DFT results

r²SCAN gives the (11-20) surface of KAgF6 (R-3m) (11.5 Å film) an ionisation energy of 10.01 eV.
HSE12s gives a neutral Se vacancy (next to 2 Hf and 1 Ta) in a sheet of HfZrTa2Se8 (36-atom cell) an electronic density of states near the Fermi level (within about 0.4 eV) of 0.234 states/eV per atom.
PBEsol gives Ag6AuCuLa8 (I4/mmm, #139) a calculated energy band gap of 0.00 eV.
PBEsol predicts that Ag3PtZn4 (P4/mmm, #123) has a bulk elastic modulus of 129 GPa.
r2SCAN+D4 predicts that the (11-20) surface plane of AsHg2K2Sb (P3m1, #156) (9.3 Å slab) has an E_vac − E_CBM of 2.98 eV.
HSE06 predicts that a neutral barium monovacancy (site 1 of 2) in Au2Ba6IrPt (R3, #146) (30-site supercell) has an electronic density of states near the Fermi level (within about 0.4 eV) of 0.549 states/eV per atom.
PBEsol predicts that the (11-20) surface plane of HfN3NbTi (P3m1, #156) (6.2 Å slab) has a WF of 3.27 eV.
HSE06 gives the (010) surface plane of Ag2CaMg5 (Immm, #71) (8.7 Å slab) (remark: doubtful) an electronic density of states near the Fermi level (within about 0.2 eV) of 0.525 states/eV per atom.
HSE06 gives a cadmium-for-gallium substitution in GaInSn2 (P4/mmm, #123) (1 in every 8 substituted) (remark: doubtful: the k-mesh, or the interpolation on it, may be too coarse) a substitution energy of 0.48 eV.
r²SCAN gives the (110) surface plane of Te4Ti (P4/mcc, #124) (9.1 Å slab) an E_vac − E_CBM of 4.66 eV.
N12 predicts that GaMnRh2 (Fm-3m, #225) has a net magnetization of 1.02 μ_B/atom.
MS1 gives the (100) surface plane of Ag2AsSbSr (P4/nmm, #129) (11.5 Å slab) an electronic density of states near the Fermi level (within about 0.2 eV) of 0.449 states/eV per atom.
r²SCAN predicts that Al3Cu2NiZr3 (P-62m, #189) has an electronic density of states near the Fermi level (within about 0.2 eV) of 0.456 states/eV per atom.
vdW-DF-C09 gives CoGeO6Tl2 (R3, #146) an electronic density of states near the Fermi level (within about 0.4 eV) of 0.385 states/eV per atom, a spin polarisation near the Fermi level of -89.38 % and a maximum spin magnetic moment on a single atom of 2.561 Bohr magnetons.
HSE06 predicts that a chlorine-for-oxygen substitution (next to 2 Ir and 1 W) in IrO5W (Amm2, #38) (1 in every 20 substituted) has an electronic density of states near the Fermi level (within about 0.4 eV) of 0.152 states/eV per atom.
EAM (force field) predicts that AuCu3 (I4/mmm, #139) has an average volume per atom of 13.0 Å3/atom. Experiment gives AuCu3 (Pm-3m) a volume of 13.08 Å³/atom (diffraction).